Calculated properties

Q: What does r2SCAN give for Zr2Cr3Si [P6_3/mmc]?
A: The mean density of states in a window of roughly ±0.4 eV centred on E_F is 0.873 states/eV per atom.

Q: What does r2SCAN give for ZrTi3Co2Ge2 [Pm]?
A: The average nearest-neighbor distance around Zr (CN = 7) is 2.753 Å and the average nearest-neighbor distance around Ti (CN = 7) is 2.642 Å.

Q: What does r2SCAN give for the (001) surface of CaPtGe [P21/c] (3.5 Å film)?
A: The mean distance to the closest neighbouring atom is 2.505 Å, the separation of the film's two opposite outermost atomic planes is 2.196 Å and the minimum interatomic distance is 2.360 Å.

Q: What does HSE06 give for the (11-20) face of barium titanium selenide (BaTiSe3) [P3m1] (6.8 Å thick film)?
A: The VBM depth below vacuum is 5.46 eV.

Q: What does EAM (force field) give for Mg6PtAg2 [P-3m1]?
A: The mean atomic volume is 20.1 Å³/atom.

Task: estimate the HSE06 result for Rb4PbBr6 [R-3c].
Answer: a 13.53 Å and length of lattice vector c 16.68 Å
When it is measured, a = 13.329, c = 16.478 Å (diffraction).

Q: What does HSE06 give for the CoCu2Al2 (110) surface [I4mm] (6.3 Å thick film) (remark: doubtful: it includes the strain energy of another functional's geometry)?
A: The surface energy γ is 1.08 J/m².

Task: estimate the r2SCAN result for the (100) surface of ThAsS [P4/nmm] (9.9 Å film).
Answer: mean density of states in a window of roughly ±0.2 eV centred on E_F 0.408 states/eV per atom

Task: estimate the vdW-DF3-opt2 result for Cs4HgP2 [R-3m].
Answer: calculated band-gap energy 0.51 eV

Task: estimate the r2SCAN result for the (101) surface of bct Sn [I4/mmm] (7.7 Å film).
Answer: E_vac − E_F 3.92 eV
In the lab, Sn (I41/amd) shows a work function of 4.4 eV (W0 in W = W0 + alpha T, extrapolated to 0 K, thermionic emission).

Task: estimate the PBEsol+DMFT result for the neutral iron vacancy in TlFeS2 [C2/m] (32 atoms/cell).
Answer: largest long-lived d-shell local moment in the paramagnetic state 2.551 Bohr magnetons and maximum equal-time d-shell moment 2.838 Bohr magnetons

Q: What does mBEEF give for Au substituting for Rh in TiRh3 [Pm-3m] (1 in 24) (remark: doubtful: it includes the strain energy of another functional's geometry)?
A: The substitution energy is 0.08 eV.

Q: What does r2SCAN give for L12 PdCu3 [Pm-3m]?
A: The mean atomic volume is 12.4 Å³/atom.
When it is measured, the volume is 12.56 Å³/atom (diffraction).

Task: estimate the r2SCAN result for Ir substituting for Fe (next to 2 Fe and 6 Si) in Fe2Si [P-3m1] (1 in 24) (remark: doubtful: the cell isn't fully relaxed).
Answer: mean density of states in a window of roughly ±0.4 eV centred on E_F 0.479 states/eV per atom, spin polarisation near the Fermi level 5.77 %, total spin moment per cell 29.21 Bohr magnetons and largest local spin magnetic moment μ_spin 2.859 Bohr magnetons

Q: What does HSE12s give for the (110) surface of Y5Pd4In [P4/mmm] (9.9 Å film)?
A: The E_vac − E_F is 3.19 eV.

Task: estimate the PBEsol result for a neutral carbon antisite on the sulfur site in Y4CNS2 [P-3m1] (32 atoms/cell).
Answer: mean density of states in a window of roughly ±0.4 eV centred on E_F 0.205 states/eV per atom

Task: estimate the r2SCAN result for the PbSn5Te6 (010) surface [C2/m] (20.1 Å thick film).
Answer: EA 4.27 eV

Task: estimate the r2SCAN result for CdAl4SbAs3Se [Pm].
Answer: directionally averaged hole effective mass (harmonic mean) 0.308 m₀

Task: estimate the AM05 result for the Mn2CoZn (110) surface [F-43m] (4.0 Å thick film) (remark: doubtful).
Answer: mean density of states in a window of roughly ±0.2 eV centred on E_F 0.796 states/eV per atom and spin polarisation near the Fermi level -57.73 %

Task: estimate the MACE-MPA-0 (machine-learned potential) result for Mg3ZnV2O8 [R-3m].
Answer: mean atomic volume 10.9 Å³/atom

Task: estimate the PBEsol result for MgAl23N16As8 [P3m1].
Answer: mean density of states in a window of roughly ±0.4 eV centred on E_F 0.119 states/eV per atom

Q: What does HSE12s give for the FePd2Au (110) surface [P4/mmm] (7.8 Å thick film) (remark: doubtful: it includes the strain energy of another functional's geometry)?
A: The surface energy γ is 1.24 J/m².

Q: What does PBEsol give for TiNbCN [P-6m2]?
A: The bulk elastic modulus is 243 GPa.

Q: What does r2SCAN give for the Pd4Ni2Ge2Si (010) surface [Amm2] (16.3 Å thick film)?
A: The E_vac − E_F is 4.65 eV.

Q: What does LDA give for the VMo2CrN4 (11-20) surface [P3m1] (6.9 Å thick film)?
A: The mean density of states in a window of roughly ±0.2 eV centred on E_F is 0.666 states/eV per atom.

Q: What does LDA give for indium incorporated on the zinc sublattice in MgZn2S3 [Cm] (1/10 substitution) (remark: doubtful: it includes the strain energy of another functional's geometry)?
A: The substitution energy is 1.76 eV.

Q: What does v2-sregTM give for the neutral platinum vacancy in YbPt2 [Fd-3m] (24 atoms/cell) (remark: doubtful)?
A: The mean density of states in a window of roughly ±0.4 eV centred on E_F is 0.585 states/eV per atom.

Q: What does rev-vdW-DF2 give for tungsten(IV) telluride (WTe2) [Pnma]?
A: The mean density of states in a window of roughly ±0.4 eV centred on E_F is 0.266 states/eV per atom.

Q: What does HSE06 give for Sc4Sb3Se [Cmmm]?
A: The mean density of states in a window of roughly ±0.4 eV centred on E_F is 0.262 states/eV per atom.

Q: What does rMS-RPBEl give for the TiTaMnIr (110) surface [F-43m] (4.3 Å thick film) (remark: doubtful)?
A: The E_vac − E_F is 4.34 eV.

Q: What does HISS give for the Pt4Pd4Bi (100) surface [I4/mmm] (16.9 Å thick film) (remark: doubtful: it includes the strain energy of another functional's geometry)?
A: The surface energy γ is 1.57 J/m².

Q: What does r2SCAN give for Nb4Mo [I4/m]?
A: The a is 7.346 Å, the length of lattice vector c is 3.240 Å, the density ρ is 8.883 g/cm³, the mean distance to the closest neighbouring atom is 2.786 Å and the minimum interatomic distance is 2.786 Å.